Simulation summary

Formula, Space group, System, Theory, Remark, Result, observed
ZrTi2NbSi8, Pm, under uniaxial strain of -1% in the [100] direction, GGA-PBE, -, "density of states within about 0.4 eV of the Fermi level 0.357 states/eV per atom; energy relative to the unstrained cell 0.910 meV/atom; uniaxial stress, positive in tension -1.983 GPa", -
Ba2VIrO6, Fm-3m, -, PBE+U, -, energy of formation -2.43 eV/atom, -
TiMoN2, R-3m, -, GGA-PBEsol, -, volume 9.6 Å³/atom, -
LiFe6Ge3Si, R3m, -, PW91, -, density of states within about 0.4 eV of the Fermi level 0.756 states/eV per atom; spin polarisation near the Fermi level -48.12 %; largest spin moment on one atom 1.699 μB, -
epsilon-FeSi, P213, under uniaxial strain of +0.8% in the [001] direction, GGA-PBE, -, lowest optical phonon at the zone centre (negative if imaginary) 205.4 cm⁻¹, -
Fe3Al2VO8, C2/m, -, PBE+U, -, energy of formation -2.39 eV/atom, -
SnGe2Si3N8, Pm, under uniaxial strain of -2% in the [100] direction, SevenNet-0 (machine-learned potential), -, "energy relative to the unstrained cell 2.427 meV/atom; uniaxial stress, positive in tension -3.091 GPa", -
ZnSiO3, C2/m, -, GGA-PBE, -, volume 9.8 Å³/atom, ZnSiO3 (C2/c): volume 11.05 Å³/atom (diffraction)
β-NiZn, Pm-3m, -, GGA-PBEsol, -, volume 11.5 Å³/atom, volume 12.30 Å³/atom (diffraction)
SrAgSH, P4/nmm, -, SevenNet-0 (machine-learned potential), doubtful: it relaxed to a cell whose proportions differ from the given one's by over 8%, bulk modulus 51 GPa, -
rock-salt CrN, -, -, GGA-PBE, not the ground state, density of states within about 0.2 eV of the Fermi level 1.217 states/eV per atom; mean Fermi velocity 2.336 10⁵ m/s; spin polarisation near the Fermi level 63.11 %; largest spin moment on one atom 1.958 μB, "ordered moment 2.4 μB (for Cr, in the orthorhombic phase below the Néel point, by neutron diffraction)"
Nb4WCN4, P3m1, -, DFT-LDA, -, volume 10.6 Å³/atom, -
GaBPSb, P3m1, under biaxial strain of -0.8% in the (10-10) plane, HSE06@PBE, -, calculated smallest direct gap 1.536 eV, -
Sc3Y2Al3N8, Cm, -, GGA-PBE, -, hole mass (harmonic mean over directions) 2.492 m_e, -
YNbO4, P-4m2, -, DFT-LDA, -, lattice constant a 3.531 Å; lattice constant c 5.279 Å; density 6.200 g/cm³, "YNbO4 (β-fergusonite, C2/c): density 5.57 g/cm³ (calculated from cell)"
high tridymite (SiO2), -, +0.75% shear deformation between [0001] and [1-100], GGA-PBE, -, energy relative to the unstrained cell 0.132 meV/atom; shear stress 0.341 GPa, -
ordered Sc0.6Al0.4N, C2/m, under uniaxial strain of +1.5% in the [100] direction, PET-OMAD-S (machine-learned potential), -, "energy relative to the unstrained cell 2.957 meV/atom; uniaxial stress, positive in tension 6.285 GPa", -
NaBaZrBiO6, F-43m, under biaxial strain of +1% in the (001) plane, PET-OMat-S (machine-learned potential), -, "energy relative to the unstrained cell 2.728 meV/atom; mean in-plane stress, positive in tension 2.858 GPa", -
SbAlP2, Cm, -, GGA-PBE, doubtful, hole mass (harmonic mean over directions) 0.545 m_e, -
NbAg, R-3m, -, GGA-PBE, doubtful: it includes the strain energy of another functional's geometry, energy of formation 0.28 eV/atom, -
BaPbZr2O6, Pmm2, -, HSE06@PBE, -, calculated smallest direct gap 4.870 eV, -
HfSi2O6, C222, +3.6% shear deformation between [100] and [010], HSE06@PBE, -, calculated band gap 6.74 eV, -
Ti, Fm-3m, -, r²SCAN, -, lattice constant a 4.111 Å; density 4.576 g/cm³; mean distance to the nearest neighbour 2.907 Å; shortest distance from Ti to another atom 2.907 Å, "Ti (fcc, Fm-3m): a = 4.116 Å (film, nanostructure, nanocrystalline, ECR plasma sputtered on NaCl, X-ray and electron diffraction); Ti (α, hcp, P63/mmc): density 4.51 g/cm³ (293 K)"
zinc-blende AlSb, -, -, SCAN, without LO-TO splitting, top optical phonon 320 cm-1, highest zone-centre phonon 319 cm⁻¹ (infrared reststrahlen reflectivity)
cassiterite (SnO2), -, "+2% (110) biaxial strain, out-of-plane dimension fixed", r²SCAN, -, mean distance to the nearest neighbour 2.083 Å; shortest distance from Sn to its first shell of neighbours 2.068 Å; longest distance from Sn to its first shell of neighbours 2.107 Å, -
KF, Fm-3m, under uniaxial strain of +1% in the [111] direction, r²SCAN, -, calculated band gap 6.89 eV, unstrained KF (Fm-3m): band gap 10.8 eV
Ca2CoGa3, Fmmm, -, GGA-PBE, -, largest spin moment on one atom 0.480 μB, -
rutile IrO2, -, under biaxial strain of -1.5% in the (001) plane, GGA-PBE, -, strain normal to the (001) plane 0.942 %, -
Ba2TiSnO6, Fm-3m, -2.4% biaxial strain in the (001) plane, PET-OMat-S (machine-learned potential), without LO-TO splitting, top optical phonon 758 cm-1, -
CdI2-type HfSe2, -, "-1.5% (0001) biaxial strain, out-of-plane dimension fixed", PBE+D3(BJ), without LO-TO splitting, top optical phonon 226 cm-1, -
PdAuSn8, C222, -, GGA-PBE, doubtful: it includes the strain energy of another functional's geometry, energy of formation -0.14 eV/atom, -
ZrTi2N3, Immm, under biaxial strain of -0.5% in the (001) plane, r2SCAN+rVV10, -, density of states within about 0.2 eV of the Fermi level 0.409 states/eV per atom, -